Calculated properties

With r2SCAN meta-GGA, we obtain for ZnN$_6$ (space group C2) a V/N of 13.9 Å³/atom. When MnSe2 (Pa-3) is measured, the volume is 22.02 Å³/atom (diffraction). With HSE06 hybrid DFT, we obtain for MnSe2 (space group Cmmm) a V/N of 21.8 Å³/atom. Calculations on AuZnInSe3 (space group Cc) (P1 order with 71% unlike pairs) with PET-OMAD-S (machine-learned potential) yield a highest zone-center phonon frequency of the computed cell of 225.1 cm^-1 and a total energy with respect to the Cm-ordered phase of -0.084 meV/atom. With HSE06 hybrid DFT, we obtain for PbCo$_5$Ge (space group P4/mmm) (remark: doubtful: the cell isn't fully relaxed) a computed band-gap energy of 0.00 eV. With DFT-LDA, we obtain for C13H6F3I2N (space group P212121) (at 4 GPa) an electron effective mass m* of 3.00 m_0. Calculations on In$_3$ZnAsTe$_4$ (space group P1) (P1 ordering, 50% unlike pairs) with evGW0@r2SCAN yield a computed band-gap energy of 1.50 eV. With MACE-MPA-0 (machine-learned potential), we obtain for SSeTe4Zn6 (space group Cm, #8) an incompressibility of 22 GPa. Calculations on Be$_2$Cd$_3$SSe$_4$ (space group R3m) with MACE-MPA-0 (machine-learned potential) yield a V/N of 23.8 Å³/atom. Calculations on Ru$_2$BaSiP (space group I4mm) (uniaxially strained by -1% along [001]) with HSE06 hybrid DFT yield a D(E) averaged from about 0.2 eV below to about 0.2 eV above E$_F$ of 0.313 states/eV per atom, an energy relative to the unstrained structure of 0.462 meV/atom and a stress along the uniaxial loading direction (positive for tension) of -0.714 GPa. With MACE-MPA-0 (machine-learned potential), we obtain for AgCaTe$_2$ (space group P4/mmm) a V/N of 29.6 Å³/atom. With r2SCAN meta-GGA, we obtain for AuK$_2$Rb$_3$Sb$_2$ (space group R-3m) a V/N of 38.8 Å³/atom. Calculations on SnAg$_2$MgS$_4$ (space group P-42m) with HSE06 hybrid DFT yield an electron effective mass m* of 0.22 m_0. Calculations on ZnMg$_2$As$_2$ (space group Ibam) (uniaxially strained by +3% along [001]) with PET-OMAD-S (machine-learned potential) yield an energy relative to the unstrained structure of 2.928 meV/atom and a stress along the uniaxial loading direction (positive for tension) of 1.584 GPa. Calculations on L12 Rh$_3$V (biaxially strained by +1.6% in the (001) plane, cell otherwise fixed) with r2SCAN meta-GGA (remark: doubtful: the average over energy may be far from the value at the Fermi level itself, and can even change the other way) yield a D(E) averaged from about 0.2 eV below to about 0.2 eV above E$_F$ of 0.585 states/eV per atom. With DFT (PBEsol), we obtain for Pt$_2$Np (space group Fd-3m) a ΔE$_f$ of -0.47 eV per atom. With rMS-RPBEl, we obtain for L12 Pt$_3$Ti (uniaxially strained by +1% along [001]) an average band velocity magnitude at E$_F$ of 2.882 10⁵ m/s, an energy relative to the unstrained structure of 1.092 meV/atom and a stress along the uniaxial loading direction (positive for tension) of 2.507 GPa. With HSE06 hybrid DFT, we obtain for In2GaS (space group Cmcm) (-1% biaxial strain in the (010) plane) a V/N of 22.3 Å³/atom. Calculations on Ag$_2$SbF$_8$ (space group C2/m) with HSE06+D3(BJ) yield a D(E) averaged from about 0.4 eV below to about 0.4 eV above E$_F$ of 0.170 states/eV per atom. Calculations on cubic NbC (ε$_{biax}$ = +0.8% in the (110) plane) with MACE-MPA-0 (machine-learned potential) yield an energy relative to the unstrained structure of 2.688 meV/atom and a mean in-plane stress (negative in compression) of 4.655 GPa. With DSH, we obtain for Ti$_2$ZrHfO$_8$ (space group P-42m) an absorption edge at α = 10 μm⁻¹ of 4.894 eV, a reflectivity R(λ = 589 nm) of 15.33 %, a refractive index at a wavelength of 589 nm of 2.287, an extinction coefficient at 589 nm of 0.000, a refractive index at a wavelength of 193 nm of 2.839 and an extinction coefficient at 193 nm of 1.083. With rSCAN, we obtain for MnAu2Ga (space group Fm-3m) (remark: doubtful: it includes the strain energy of another functional's geometry) a ΔE$_f$ of -0.23 eV per atom. Calculations on Pd$_7$Ta$_6$ (space group R-3m) with DFT (PBEsol) yield a D(E) averaged from about 0.4 eV below to about 0.4 eV above E$_F$ of 0.938 states/eV per atom, an isotropic shear modulus μ (Hill approximation) of 81.88 GPa, a VRH Young's modulus of 219.6 GPa, a c$_{11}$ of 380.0 GPa, a c$_{12}$ of 167.7 GPa and a c$_{13}$ of 143.8 GPa. In the lab, unstrained VCsCl3 (CsNiCl3 type, P63/mmc) shows an ordered moment of 1.97 μB (for V). Calculations on VCsCl$_3$ (space group P6$_3$/mmc) (ε$_{biax}$ = +1.5% in the (0001) plane) with HSE06 hybrid DFT (remark: doubtful: the run may have ended in a false, metastable or unconverged electronic or spin state) yield a maximum spin magnetic moment on a single atom of 2.095 μ_B. Calculations on CsInMo2O8 (space group P-3m1) with HSE06 hybrid DFT yield a computed band-gap energy of 5.87 eV. With rVV10, we obtain for SnZnSeTe (space group P3m1) a V/N of 30.7 Å³/atom. With EAM (force field), we obtain for Co2Pd3Ni3 (space group Pm) a V/N of 12.7 Å³/atom. Calculations on NiRaCl$_6$ (space group R-3m) (at the lattice parameters of RaPdCl$_6$) with r2SCANh yield a computed band-gap energy of 1.03 eV. With BEEF-vdW, we obtain for Cu$_5$Ag$_2$ (space group I4/mmm) (initial structure: I4/mmm) (remark: doubtful: it includes the strain energy of another functional's geometry) a ΔE$_f$ of 0.08 eV per atom. Calculations on Ni$_2$PtFe$_5$ (space group I4/mmm) with AM05 (remark: doubtful: it includes the strain energy of another functional's geometry) yield a ΔE$_f$ of -0.04 eV per atom. With vdW-DF-C09, we obtain for Pt$_2$VHfS$_8$ (space group P2/m) a net spin moment of 0.09 Bohr magnetons per atom. Calculations on NbSiC$_2$ (space group P3m1) with WC (remark: doubtful: it includes the strain energy of another functional's geometry) yield a ΔE$_f$ of 0.03 eV per atom. Calculations on a sheet of AlOCl with HSEsol yield a computed smallest valence-to-conduction band gap at the same k-point of 7.630 eV.